Computed values

Measurements on HfO2 (P21/c) find a volume of 11.53 Å³/atom (diffraction). At the PET-OMat-S (machine-learned potential) level, HfO2 (P42/nmc) shows an average volume per atom of 11.2 Å^3/atom.
According to DFT-LDA, W2Mo (Fmmm) has a DOS within ~0.2 eV of EF of 0.507 states/eV per atom and an average electron speed at the Fermi level of 7.828 10⁵ m/s.